Computed values

When WSe2 (monolayer, P63/mmc) is measured, the hole mass is 0.45 m_e (monolayer, temperature dependence of Shubnikov-de Haas oscillation amplitude). Within PBE, 2H-tungsten(IV) selenide [P63/mmc] is found to have a hole eff. mass (directional harmonic avg.) of 0.896 m0.

Within PBEsol, monoclinic ordered Zr0.25Ti1.75N [Cm] is found to have an E_f of -1.4 eV per atom.

ThGa [R-3m] was studied in PBEsol, where its DOS within ~0.2 eV of EF equals 0.787 states/eV per atom, its Fermi-surface average of vF equals 5.200 10⁵ m/s and its energy difference ΔE with respect to the Pnma phase equals 317.6 meV atom⁻¹.

Within LDA, orthorhombic ZnCl2 (zinc(II) chloride) [Pnnm] is found to have a calculated band gap of 3.2 eV.

TiSiO4 [Cmmm] was studied in HSE06, where its calculated band gap equals 2.6 eV.

Within PBEsol, fluorite-type lanthanum dihydride [Fm-3m] is found to have a DOS within ~0.2 eV of EF of 0.315 states/eV per atom, a Fermi-surface average of vF of 5.115 10⁵ m/s, a polycrystalline shear modulus in the Voigt-Reuss-Hill approximation of 32.94 GPa, a Young's modulus E in the Hill approximation of 84.92 GPa, a second-order elastic constant C11 of 92.22 GPa and a second-order elastic constant C12 of 54.42 GPa.

Within PET-OMat-S (machine-learned potential), trigonal Al3As5Ga3Sb [P3m1] is found to have a frequency of the lowest Γ-point optical mode (negative values denote imaginary frequencies) of 37.06 cm⁻¹.

Within rev-vdW-DF2, orthorhombic AlBN2 [Pmm2] is found to have a cell volume per atom of 12 Å³ per atom.

TiRu3O8 [P2/m] was studied in GFN1-xTB (tight binding), where its cell volume per atom equals 10 Å³ per atom.

Within PBEsol, HfSn3O8 [Pmmm] is found to have a calculated Eg (direct) of 0.979 eV.

tetragonal AlMo2TaW4 [P4/mmm] was studied in r2SCAN, where its D_calc equals 14.75 g/cm³, its mean nearest-neighbour distance equals 2.743 angstrom, its lattice parameter along the a axis equals 4.483 angstrom, its lattice parameter c equals 6.357 angstrom and its average distance from the Mo site to its 8 nearest neighbors equals 2.748 angstrom.

trigonal ordered In0.75Ga0.125Al0.125N [P3m1] (uniaxial [0001] strain of -4.5%) was studied in PBEsol, where its cell volume per atom equals 14 Å³ per atom.

Within PBE, tetragonal BiCa2NbO6 [P4/mmm] is found to have an E_f of -2.1 eV per atom.

Measurements on ZnS (P63mc) find a shear modulus of 33.3 GPa (single crystal), a Young's modulus of 87.3 GPa (single crystal), a C11 of 131.2 GPa, a C12 of 60 GPa (wurtzite (2H), single crystal, 298 K) and a C13 of 50.9 GPa. 2H-zinc monosulfide was studied in PBE, where its polycrystalline shear modulus in the Voigt-Reuss-Hill approximation equals 32.69 GPa, its Young's modulus E in the Hill approximation equals 84.85 GPa, its second-order elastic constant C11 equals 116.1 GPa, its second-order elastic constant C12 equals 52.08 GPa and its second-order elastic constant C13 equals 39.34 GPa.

Within PBEsol, wurtzite aluminum monophosphide [P63mc] (pressurized to 8 GPa) is found to have a volume change of -7.546 %.

Within PBE, trigonal CdPb2SeTe2 [P-3m1] is found to have a cell volume per atom of 31 Å³ per atom.

Within PBEsol, cubic Ge2O6ScTa [Fm-3m] is found to have an E_f of -2.0 eV per atom.

trigonal ordered Mg0.5Zn1.5PbSe3 [P31m] was studied in PBE, where its hole eff. mass (directional harmonic avg.) equals 0.454 m0.

Within LDA, monoclinic ordered Sn0.25Ge0.75O2 [C2/m] (uniaxial [001] strain of -1%) is found to have a CBM effective mass of 0.23 m0.

NiAs-type chromium monoantimonide was studied in r2SCAN, where its magnetic moment equals 1.5 μB per atom.

Ba2CuS3 [P-6] was studied in PBEsol, where its magnetic moment equals 0.1 μB per atom.

LuDyFe4 [F-43m] was studied in PBEsol, where its lattice parameter along the a axis equals 7.030 angstrom, its D_calc equals 10.72 g/cm³, its mean nearest-neighbour distance equals 2.628 angstrom, its min. Dy–1NN distance equals 2.915 angstrom and its longest Dy bond length in the first coordination shell equals 3.044 angstrom.

As measured, WSi2 (hexagonal, P6222) has a band gap of 0.4 eV (film, resistivity vs temperature). Within HSE06, β-tungsten silicide is found to have a calculated band gap of 0.5 eV.

rhombohedral LiAlTe2 (lithium aluminum ditelluride) [R-3m] was studied in PBE+D3(BJ), where its E_f equals -0.6 eV per atom.

Within PBEsol, half-Heusler IrMnSb (+2.25% (111) biaxial strain, out-of-plane dimension fixed) is found to have a DOS within ~0.2 eV of EF of 0.527 states/eV per atom, a Fermi-surface average of vF of 3.993 10⁵ m/s, a spin polarization around the Fermi energy of 40.00 %, a largest on-site spin moment of 3.326 μB, a total energy per atom referenced to zero strain of 18.93 meV atom⁻¹ and an average in-plane stress (tensile positive) of 6.893 GPa.

cubic sodium tetrathioantimonate (pressurized to 1 GPa) was studied in HSE06@PBE, where its calculated Eg (direct) equals 3.097 eV.

Within PBE, beta-carborundum (remark: doubtful: it includes the strain energy of another functional's geometry) is found to have an energy difference ΔE with respect to the P63mc phase of 0.49 meV atom⁻¹.

Within r2SCAN, La2O2Te [I4/mmm] (on the lattice of Gd2O2Te) is found to have a frequency of the lowest Γ-point optical mode (negative values denote imaginary frequencies) of 112.3 cm⁻¹.

alpha-LiAlO2 [R-3m] (-1.2% biaxial strain in the (0001) plane) was studied in PBEsol, where its calculated band gap equals 6.7 eV.

Within PBE, trigonal CrN8W7 [P3m1] (remark: doubtful: it includes the strain energy of another functional's geometry) is found to have an E_f of -0.2 eV per atom.

Within PBE, orthorhombic AlCuIr [Imma] (pressurized to 12 GPa) is found to have a calculated band gap of 0.0 eV.

Within HSE06, monoclinic caustic soda (-2% (001) biaxial strain) is found to have a calculated Eg (direct) of 4.932 eV.